DFT results

## C6H7N3OS (space group P21/c), at 3 GPa
PET-OMAD-S+D3(BJ) (machine-learned potential) results
remark: doubtful: it relaxed to a cell whose proportions differ from the given one's by over 8%
cell volume per atom: 9 Å³/atom
measured: C6H7N3OS (P21/c) at ambient pressure: volume 10.95 Å³/atom (293 K, diffraction)

## W3Cu2Al4 (space group C2/m)
EAM (force field) results
remark: without LO-TO splitting
highest phonon wavenumber at q = 0 (without LO–TO splitting): 287 1/cm

## half-Heusler YNiSb
PBEsol results
arithmetic mean of the Voigt and Reuss shear moduli: 62.77 GPa
E_Hill: 156.3 GPa
stiffness matrix element C11: 210.2 GPa
stiffness matrix element C12: 48.01 GPa
stiffness matrix element C44: 52.83 GPa

## RhZn13 (space group C2/m)
PBEsol results
DOS within ~0.4 eV of E_F: 0.206 states/eV per atom